First-principles data

cubic YbP (ytterbium(III) phosphide) (Fm-3m, #225) was studied in r²SCAN, where its lattice parameter a equals 5.606 angstrom. As measured, it has a = 5.542 Å (rock salt (NaCl type), single crystal, 300 K, X-ray diffraction).
FeSb2O4 (P42/mbc) was studied in r²SCAN+D4, where its mean atomic volume equals 15.5 Å^3/atom. Experiment gives it a volume of 15.60 Å³/atom (diffraction).
Within r²SCAN+rVV10, Reuss's bound at 300 K, tetragonal thallium indium selenide is found to have a bulk modulus K of 28 GPa.
monoclinic Ca1 Cu1 O7 P2 (P2_1/c, #14) was studied in HSE (remark: of the electrons alone, at long wavelengths), where its real part of the refractive index equals 1.67 and its birefringence Δn equals 0.0582.